Computed values

| Formula | Space group | System | Functional | Cell volume per atom [A^3/atom] | lab value |
|---|---|---|---|---|---|
| CuAlSiSe4 | I-4, tetragonal | - | PET-OMat-S (machine-learned potential) | 23.3 | - |
| hcp Re | P63/mmc | -1.6% uniaxial strain along [1-100] | PBE | 14.8 | unstrained Re (P63/mmc): volume 14.71 Å³/atom (diffraction) |